{"compound": "monoclinic Cd₃SSe₂TeZn", "space_group": "Cm", "method": "r2SCAN", "atomic volume [A^3/atom]": 27.7}
{"compound": "orthorhombic Co₂PbSn₃", "space_group": "Fmm2", "method": "PBEsol", "atomic volume [A^3/atom]": 18.3}
{"compound": "NbAuB", "space_group": "P-62m", "method": "PBEsol", "atomic volume [A^3/atom]": 13.2}
{"compound": "trigonal CGe₄Sn₃", "space_group": "P3m1", "method": "HSE03", "atomic volume [A^3/atom]": 24.1}
{"compound": "tetragonal AuInPd₂", "space_group": "P4/mmm", "method": "PET-MAD-S 1.6 (machine-learned potential)", "atomic volume [A^3/atom]": 16.7}
{"compound": "monoclinic AlInO₈V₂", "space_group": "C2/m", "method": "r2SCAN", "atomic volume [A^3/atom]": 12.1}
{"compound": "MoWAl", "space_group": "I4mm", "method": "LDA", "atomic volume [A^3/atom]": 15.0}
{"compound": "GaAlNP", "space_group": "P3m1", "system": "-0.75% uniaxial strain along [11-20]", "method": "HSE06", "atomic volume [A^3/atom]": 15.2}
{"compound": "Sc3RhNi2", "space_group": "P4/mmm", "method": "HSE06", "atomic volume [A^3/atom]": 16.0}
{"compound": "orthorhombic AlGa₂InSb₄", "space_group": "Amm2", "method": "r2SCAN+D3(BJ)-ATM", "atomic volume [A^3/atom]": 30.2}
{"compound": "La2GaGe3", "space_group": "C2", "method": "SevenNet-0 (machine-learned potential)", "remark": "doubtful: it relaxed to a cell whose proportions differ from the given one's by over 8%", "atomic volume [A^3/atom]": 24.0}
{"compound": "Ba4SiGeO8", "space_group": "Pmn21", "system": "at 8 GPa", "method": "rigid-ion Morse (force field)", "atomic volume [A^3/atom]": 15.4}
{"compound": "Nb2RuMo", "space_group": "Pmmm", "method": "PBEsol", "atomic volume [A^3/atom]": 15.8}
{"compound": "Lu4Se5S", "space_group": "Pm", "method": "PBEsol", "atomic volume [A^3/atom]": 26.0}
{"compound": "cubic CuTe₄Zn₃", "space_group": "P-43m", "system": "(110) plane strained biaxially by +2%", "method": "r2SCAN", "atomic volume [A^3/atom]": 28.1}
{"compound": "tetragonal As₂HfIr₂Zr", "space_group": "P-4m2", "method": "PBEsol", "atomic volume [A^3/atom]": 18.7}
{"compound": "TiCrNiAl", "space_group": "F-43m", "system": "-2.4% uniaxial strain along [001]", "method": "MACE-MPA-0 (machine-learned potential)", "atomic volume [A^3/atom]": 13.3}
{"compound": "monoclinic HNaSi", "space_group": "P2₁/m", "method": "PBEsol", "atomic volume [A^3/atom]": 16.4}
{"compound": "Rh2CuAl", "space_group": "P4/mmm", "method": "HSE06", "atomic volume [A^3/atom]": 12.9}
{"compound": "rhombohedral Al₃InMg₂O₈", "space_group": "R-3m", "method": "PET-OMat-S (machine-learned potential)", "atomic volume [A^3/atom]": 10.6}
{"compound": "triclinic P₂Ta", "space_group": "P-1", "method": "PBEsol", "atomic volume [A^3/atom]": 15.6}
{"compound": "orthorhombic CNVW₃", "space_group": "Imm2", "method": "HSE06", "atomic volume [A^3/atom]": 11.6}
{"compound": "trigonal Ba₃O₉Sc₂Zr", "space_group": "P-3m1", "system": "(11-20) plane strained biaxially by +3%", "method": "HSE06", "atomic volume [A^3/atom]": 15.1}
{"compound": "alpha-O₇V₂Zn₂", "space_group": "C2/c", "system": "-1.5% axial strain in the [001] direction", "method": "r2SCAN+rVV10", "atomic volume [A^3/atom]": 12.8, "experimental value": "unstrained O7V2Zn2 (C2/m): volume 12.71 Å³/atom (diffraction)"}
{"compound": "cubic B₃LiN₆Sr₄", "space_group": "Im-3m", "method": "HSE06", "atomic volume [A^3/atom]": 14.7, "experimental value": "volume 14.80 Å³/atom (diffraction)"}
{"compound": "orthorhombic BrCsI₃PbRb", "space_group": "Imm2", "method": "PBEsol", "atomic volume [A^3/atom]": 48.3}
{"compound": "tetragonal HfNi₂Pt", "space_group": "P4/mmm", "method": "r2SCAN", "atomic volume [A^3/atom]": 13.8}
{"compound": "orthorhombic BaO₂Zn", "space_group": "Cmcm", "system": "(010) plane strained biaxially by +2%", "method": "PET-OMAD-S (machine-learned potential)", "atomic volume [A^3/atom]": 15.6, "experimental value": "unstrained BaO2Zn (P3121): volume 17.00 Å³/atom (diffraction)"}
{"compound": "rhombohedral Cl₆GeK₂Zn", "space_group": "R3", "method": "HSE06", "atomic volume [A^3/atom]": 34.1}
{"compound": "monoclinic AgGe₂Pt₇", "space_group": "Cm", "method": "r2SCAN", "atomic volume [A^3/atom]": 16.3}
{"compound": "orthorhombic Bi₄CaK₂Rb₂Sr₃", "space_group": "Fmm2", "method": "PBEsol", "atomic volume [A^3/atom]": 44.4}
{"compound": "tetragonal Ba₂RuSe₆Sr", "space_group": "I4/m", "method": "PBEsol", "atomic volume [A^3/atom]": 27.7}